First-principles data

[r2SCAN+U] monoclinic K₃Fe₅(PO₄)₆ (C2/c, No. 15): ΔEf = -2.32 eV atom⁻¹
[r2SCAN meta-GGA] monoclinic K₃CdF₇ (Cm, No. 8): ΔEf = -2.28 eV atom⁻¹
[r2SCAN meta-GGA] tetragonal BaLaGe (P4/nmm, No. 129): ΔEf = -0.66 eV atom⁻¹
[r2SCAN meta-GGA] monoclinic Y₆GeAs₂Se₃ (C2/m, No. 12): ΔEf = -1.88 eV atom⁻¹
[r2SCAN meta-GGA] trigonal NiAuGe₂ (P3̄m1, No. 164): ΔEf = -0.09 eV atom⁻¹
[r2SCAN meta-GGA] tetragonal Ba₂HfNbN₄ (P4mm, No. 99): ΔEf = -1.35 eV atom⁻¹
[r2SCAN meta-GGA] hexagonal YGa₂ (P6/mmm, No. 191): ΔEf = -0.77 eV atom⁻¹; vs measured: formation enthalpy = -204 kJ/mol, or -0.706 eV per atom (give or take 0.024, by direct synthesis calorimetry)
[r2SCAN meta-GGA] trigonal Sr₃ZnTc₂O₉ (P3̄m1, No. 164): ΔEf = -2.35 eV atom⁻¹
[r2SCAN meta-GGA] tetragonal W₅RuPt₄ (P4/mmm, No. 123): ΔEf = -0.14 eV atom⁻¹
[r2SCAN+U] monoclinic Na₃FeRh₂O₆ (C2/m, No. 12): ΔEf = -1.55 eV atom⁻¹
[r2SCAN+rVV10] monoclinic PdNpCl₆ (C2/m, No. 12): ΔEf = -1.59 eV atom⁻¹
[r2SCAN meta-GGA] tetragonal ordered BaMg₀.₈Zn₀.₂ (P4/mmm, No. 123): ΔEf = -0.07 eV atom⁻¹
[r2SCAN meta-GGA] BaCdOS (P63mc): ΔEf = -1.90 eV atom⁻¹
[r2SCAN meta-GGA] orthorhombic SmMnB₄ (Pbam, No. 55): ΔEf = -0.59 eV atom⁻¹
[r2SCAN+rVV10] cubic TaCu₃Po₄ (P4̄3m, No. 215): ΔEf = -0.03 eV atom⁻¹
[r2SCAN+U] triclinic RbCoRuF₆ (P1̄, No. 2): ΔEf = -2.33 eV atom⁻¹
[r2SCAN meta-GGA] trigonal CuCdZnF₆ (P3̄1c, No. 163): ΔEf = -2.27 eV atom⁻¹
[r2SCAN meta-GGA] hexagonal Gd₂In (P6₃/mmc, No. 194): ΔEf = -0.48 eV atom⁻¹
[r2SCAN meta-GGA] monoclinic WMoPt₃ (C2/m, No. 12): ΔEf = -0.26 eV atom⁻¹
[r2SCAN+U] triclinic ordered K₀.₅Li₀.₅NpCl₄ (P1̄, No. 2): ΔEf = -2.28 eV atom⁻¹
[r2SCAN+rVV10] tetragonal Ca₈As₅Se (I4̄, No. 82): ΔEf = -1.50 eV atom⁻¹
[r2SCAN+U+rVV10] rhombohedral Pb₂VCl₆ (R3̄, No. 148): ΔEf = -1.41 eV atom⁻¹
[r2SCAN meta-GGA] trigonal Sc₃Ru₂Ir (P3̄m1, No. 164): ΔEf = -0.78 eV atom⁻¹
[r2SCAN+U] Mn3FeSn2(PO4)6 (P1): ΔEf = -2.23 eV atom⁻¹